Computed values

With PBE, we obtain for NbVF6 [Fm-3m] a cell volume per atom of 16.4 Å³ per atom.
With PBE, we obtain for TbMg5 [P6/mmm] (nonmagnetic calculation) an incompressibility of 38 GPa.
Calculations on Pd2HgIn [P4/mmm] with r2SCAN yield a formation energy per atom of -0.41 eV/atom.
With r2SCAN, we obtain for Ca3In2P4 [Pnnm] a magnetization M of 0.00 Bohr magnetons per atom.
Experiment gives Cd2B2O5 (P-1) a volume of 11.68 Å³/atom (293 K, diffraction). Calculations on cadmium pyroborate [P-1] with r²SCAN+rVV10 yield a cell volume per atom of 11.6 Å³ per atom.
With HSE06 with spin-orbit coupling, we obtain for Cu3PtTe2I3 [P3m1] an offset of the lowest direct bandgap above the fundamental bandgap (HSE06 hybrid functional with spin–orbit interaction) of 0.40 eV and an Eg(HSE06) − Eg(HSE06+SOC) of 0.28 eV.
With PBEsol+DMFT at 600 K with a fixed double counting, paramagnetic, we obtain for TaFeP [Pnma] (double counting: fixed, kelvin: 600) a theoretical paramagnetic-phase band gap from dynamical mean-field theory of 0.0 eV, a DMFT mass enhancement 1/Z of 1.2, a γ_DMFT per f.u. of 2.1 mJ/(mol K²), a maximum persistent local magnetic moment along one axis in the paramagnetic state (DMFT) of 0.1 μB and a maximum DMFT instantaneous local moment √⟨m_z²⟩ of 1.67 μB.
With r2SCAN, we obtain for VCrBeB2 [P42/mnm] (nonmagnetic calculation) a crystallographic density Dx of 5.21 g/cm^3, an atomisation energy per atom of 5.30 eV/atom and a DOS at the Fermi level of 0.966 per eV per atom.